La4Ga2O9 (P21/c): calculated and measured properties

### Volume
| source | value | notes |
|---|---|---|
| measured | 16.34 Å³/atom | diffraction |
| r²SCANh | 16.26 Å³/atom | calculated |
| DFT-r2SCAN | 16.34 Å³/atom | calculated |
| r²SCAN+rVV10 | 16.18 Å³/atom | calculated |
| DFT-PBEsol | 16.04 Å³/atom | calculated |
| DFT-HSE06 | 16.28 Å³/atom | calculated |